With LDA (VWN), we obtain for the Ni-Cu-In compound NiCu2In4 [R-3m] (+3% (0001) biaxial strain) a density of states within about 0.2 eV of the Fermi level of 0.440 states/eV per atom.
With r2SCAN+SOC, we obtain for the Ba-Pt-Ga-Sn compound BaPtGaSn2 [I4mm] a volume of 25.2 Å³/atom.
With DFT-LDA, we obtain for TaPd3 [I4/mmm] (on the lattice of TaNi3) a calculated band gap of 0.00 eV.
Calculations on BaMgYWO6 [Cm] with GGA-PBEsol (remark: without LO-TO splitting) yield a top optical phonon of 764 cm-1.
With GGA-PBEsol, we obtain for Na2LiOCl [P4/mmm] a shear modulus (Hill average) of 28.12 GPa, a Young's modulus (Hill average) of 68.59 GPa, an elastic constant C11 of 78.44 GPa, an elastic constant C12 of 18.08 GPa and an elastic constant C13 of 18.30 GPa.
Calculations on SrGa2SiN4 [I-42m] with M05-2X yield a calculated band gap of 5.66 eV.
Calculations on the Mg-Zr-Ir-Al compound MgZrIrAl [F-43m] with PET-OMAD-S (machine-learned potential) yield a volume of 16.5 Å³/atom.
Calculations on the copper sulfide CuS [P63mc] (-2.4% (0001) biaxial strain) with r²SCAN yield a volume of 16.9 Å³/atom. In experiments on unstrained CuS (P63/mmc), the volume is 16.96 Å³/atom (295 K, diffraction).
With HSE, we obtain for epsilon-FeSi-type NiSi (-2% (001) biaxial strain) a density of states within about 0.2 eV of the Fermi level of 0.192 states/eV per atom, an energy relative to the unstrained cell of 2.258 meV/atom and a mean in-plane stress, positive in tension of -2.616 GPa.
Calculations on Ca3SeC3 [P-6m2] (uniaxial strain ε = -1.5% along [0001]) with HSE (remark: without LO-TO splitting) yield a top optical phonon of 1771 cm-1.
With PET-MAD-S 1.6 (machine-learned potential), we obtain for the thallium indium sulfide TlInS [Cmcm] (remark: without LO-TO splitting) a top optical phonon of 205 cm-1.
Calculations on the potassium zinc sulfide K2ZnS2 [Ibam] with GGA-PBEsol (remark: without LO-TO splitting) yield a top optical phonon of 305 cm-1.
Calculations on Si3GeTe4I4 [P1] with r2SCAN+D3(BJ) yield a mean distance from Ge to its 4 nearest neighbours of 2.532 Å.
Calculations on BiSeO [I4/mmm] (under 6 GPa pressure) with HSE yield a calculated band gap of 1.00 eV.
With HSE06+BSE, we obtain for the aluminum nitride AlN [F-43m] (under 8 GPa pressure) a refractive index at 589 nm with excitons of 2.247. In experiments on AlN (P63mc) at ambient pressure, the refractive index is 2.15 (infrared).
Calculations on AlB3P2Sb2 [Cmm2] with r²SCAN yield a lattice constant a of 7.172 Å, a lattice constant b of 7.323 Å, a lattice constant c of 5.192 Å, a density of 4.444 g/cm³ and a mean distance to the nearest neighbour of 2.151 Å.
With r2SCAN+SOC, we obtain for AuCd-type MoPt (-1.6% (010) biaxial strain) a density of states within about 0.2 eV of the Fermi level of 0.696 states/eV per atom, a mean Fermi velocity of 3.616 10⁵ m/s, an energy relative to the unstrained cell of 15.46 meV/atom and a mean in-plane stress, positive in tension of -10.14 GPa.
Calculations on WSSe [R3m] (under 2 GPa pressure) with GFN1-xTB (tight binding) (remark: doubtful: it relaxed to a cell whose proportions differ from the given one's by over 8%) yield a volume of 17.0 Å³/atom.
Calculations on the tin selenide SnSe [P63mc] (in the unit cell of GeSe) with rVV10 yield a lowest optical phonon at the zone centre (negative if imaginary) of 33.19 cm⁻¹.
Calculations on the Ru-Pt compound RuPt2 [Cmcm] with r²SCAN yield a volume of 14.7 Å³/atom.
With PET-OMat-S (machine-learned potential), we obtain for PdNiIn3 [P3m1] an elastic constant C44 of 41.99 GPa, a Poisson's ratio (Hill average) of 0.311, a longitudinal speed of sound in a polycrystal of 4.017 km/s, a transverse speed of sound in a polycrystal of 2.103 km/s and an elastic Debye temperature of 260.2 K.
With MACE-MPA-0 (machine-learned potential), we obtain for the calcium zinc germanide CaZn2Ge2 [C2/m] (remark: doubtful) a bulk modulus of 59 GPa.
With PET-MAD-S 1.6+D3(BJ) (machine-learned potential), we obtain for MgCdSSe [Pmm2] (+0.8% biaxial strain in the (010) plane) a mean lattice thermal conductivity at 300 K of 9.414 W/(m K) and a mean lattice thermal conductivity at 300 K with a single isotope of each element of 9.811 W/(m K).
With PET-OMat-S (machine-learned potential), we obtain for the potassium sodium sulfide KNa3S2 [P-4m2] a volume of 26.5 Å³/atom.
Calculations on chalcopyrite MgGeP2 with vdW-DF yield a calculated smallest direct gap of 1.314 eV. Experimentally, MgGeP2 (sphalerite, F-43m) has a band gap of 2.0 eV.
With HSE, we obtain for the barium cerium ruthenium oxide Ba2CeRuO6 [Fm-3m] an energy of formation of -2.59 eV/atom.
Calculations on the Zr-Pd-In compound ZrPd2In [Fm-3m] with r²SCAN yield a density of 9.763 g/cm³, a mean distance to the nearest neighbour of 2.849 Å, a lattice constant a of 6.581 Å and a mean distance from the Zr site to its 8 nearest neighbours of 2.849 Å. In experiments on it, a = 6.553 Å (polycrystal, powder X-ray diffraction).
Calculations on heazlewoodite (Ni3S2) with r²SCAN yield a density of 6.075 g/cm³, a mean distance to the nearest neighbour of 2.237 Å, a lattice constant a of 5.676 Å, a lattice constant c of 7.058 Å and a mean distance from the Ni site to its 8 nearest neighbours of 2.369 Å. Experiment gives it a density of 5.867 g/cm³ (heazlewoodite, at STP) and a = 5.746, c = 7.134 Å (heazelwoodite, rhombohedral).
With r²SCAN, we obtain for the radium yttrium molybdenum oxide Ra2YMoO6 [Fm-3m] (+0.75% (001) biaxial strain) a density of states within about 0.2 eV of the Fermi level of 0.401 states/eV per atom, an energy relative to the unstrained cell of 1.655 meV/atom and a mean in-plane stress, positive in tension of 2.244 GPa.
With HSE, we obtain for YAuF6 [R-3] an energy of formation of -2.37 eV/atom.
With MACE-MPA-0 (machine-learned potential), we obtain for the Ta-Pd compound TaPd2 [Cmcm] (remark: doubtful) an energy of formation of -0.47 eV/atom.
Calculations on the sodium lithium oxide Na2LiO3 [Cm] with PBE0 yield a calculated smallest direct gap of 4.369 eV.